Simulation summary

In the lab, Co4N (Pm-3m) shows an ordered moment of 1.48 μB (film, for Co, 300 K, XMCD). antiperovskite Co₄N (+0.8% biaxial strain in the (001) plane) was studied in rVV10, where its D(E) averaged from about 0.2 eV below to about 0.2 eV above EF equals 1.399 states/eV per atom, its spin polarization around the Fermi energy equals -81.11 %, its maximum spin magnetic moment on a single atom equals 1.932 Bohr magnetons, its ΔE vs. the undeformed cell equals 1.571 meV per atom and its mean in-plane stress σ∥ (positive = tensile) equals 3.112 GPa. Within DFT-PBEsol, MgAg2SnSe4 (I-42m) is found to have a lowest zone-centre optic mode frequency (negative when imaginary) of 30.18 cm-1, a mean phonon thermal conductivity κph at a temperature of 300 K of 0.695 W m-1 K-1, a lattice thermal conductivity perpendicular to the c axis at 300 K of 0.768 W m-1 K-1, a lattice contribution to the c-axis thermal conductivity at 300 K of 0.549 W m-1 K-1 and a lattice thermal conductivity (κxx + κyy + κzz)/3 at 300 K with one isotope per element of 0.698 W m-1 K-1. Within MACE-MPA-0 (machine-learned potential), ScHf2NbO8 (I-4) is found to have a lowest zone-centre optic mode frequency (negative when imaginary) of 85.15 cm-1. Cu₄Al intermetallic (Cmmm, No. 65) was studied in r2SCAN+D4+SOC, where its D(E) averaged from about 0.2 eV below to about 0.2 eV above EF equals 0.305 states/eV per atom. Within DFT-HSE06, Ti₂Pb intermetallic (Cmcm, No. 63) (remark: doubtful: it relaxed to a cell whose proportions differ from the given one's by over 8%) is found to have a calculated VBM–CBM gap of 0.00 eV. Within DFT-r2SCAN, the potassium lutetium niobium oxide K₃LuNb₂O₈ (P3̄m1, No. 164) is found to have a unit cell dimension a of 6.045 angstrom, a unit-cell parameter c of 7.569 angstrom, a ρ_calc of 4.201 g/cm³ and an average nearest-neighbor distance of 2.042 angstrom. chalcopyrite CdSnSb₂ was studied in MACE-MPA-0 (machine-learned potential), where its cell volume per atom equals 35.9 Å³/atom. Ag₂AlAsS₄ (P1, No. 1) (+2.4% biaxial strain in the (001) plane) was studied in DFT-PBEsol, where its calculated VBM–CBM gap equals 1.08 eV. Within DFT-PBEsol, AgCuAsO₄ (I4̄, No. 82) is found to have a cell volume per atom of 13.2 Å³/atom. Within DFT-HSE06, the magnesium lanthanum nickel arsenide MgLaNi₂As₂ (P3̄m1, No. 164) is found to have a lowest zone-centre optic mode frequency (negative when imaginary) of 103.3 cm-1. TiNb₃ intermetallic (P4/nmm, No. 129) was studied in PET-MAD-S 1.6 (machine-learned potential), where its cell volume per atom equals 18.0 Å³/atom. the lithium magnesium zinc nitride Li₂MgZnN₂ (R3m, No. 160) was studied in PET-MAD-S 1.6+D3(BJ) (machine-learned potential), where its lowest zone-centre optic mode frequency (negative when imaginary) equals 212.3 cm-1. Within vdW-DF-C09, InGaN2 (P3m1) is found to have a cell volume per atom of 13.8 Å³/atom. the potassium lithium telluride KLiTe (P4/nmm, No. 129) was studied in DFT-PBEsol, where its formation enthalpy equals -1.07 eV/atom. Within DFT-PBEsol, K₄H₂ClBr (P2/m, No. 10) (at 6 GPa) is found to have a cell volume per atom of 21.6 Å³/atom. BaMg₂SeS₂ (Immm, No. 71) (+1.5% uniaxial strain along [001]) was studied in DFT (LDA), where its ΔE vs. the undeformed cell equals 1.326 meV per atom and its uniaxial stress σ (positive in tension) equals 1.319 GPa. HgHCl (P1, No. 1) was studied in rVV10, where its effective mass of electrons equals 0.55 m_0. Within DFT-HSE06, Zr2WMo (P4mm) (remark: doubtful: it includes the strain energy of another functional's geometry) is found to have a formation enthalpy of 0.09 eV/atom. KSr₂O₆I (R3̄, No. 148) was studied in DFT-r2SCAN, where its hole eff. mass (directional harmonic avg.) equals 2.696 m_0. Within DFT-r2SCAN, AgSbAsF₁₂ (P1, No. 1) (remark: doubtful: it includes the strain energy of another functional's geometry) is found to have a formation enthalpy of -2.13 eV/atom. the silver scandium manganese chloride AgScMnCl₆ (P312, No. 149) was studied in DFT-r2SCAN, where its formation enthalpy equals -1.78 eV/atom. Experimentally, unstrained SnSe2 (CdI2 type, P-3m1) has a smallest direct gap of 1.62 eV (single crystal, 300 K, forbidden direct transitions, optical absorption edge). Within revM11, 1T-SnSe₂ (+3% uniaxial strain along [11-20]) is found to have a calculated direct band gap of 5.680 eV. the titanium tantalum carbide Ti₂TaC₃ (Immm, No. 71) was studied in DFT-r2SCAN, where its cell volume per atom equals 10.5 Å³/atom. the calcium niobium oxide Ca₃Nb₂O₈ (C2/m, No. 12) was studied in vdW-DF-C09 (remark: doubtful: it relaxed to a cell whose proportions differ from the given one's by over 8%), where its cell volume per atom equals 14.0 Å³/atom.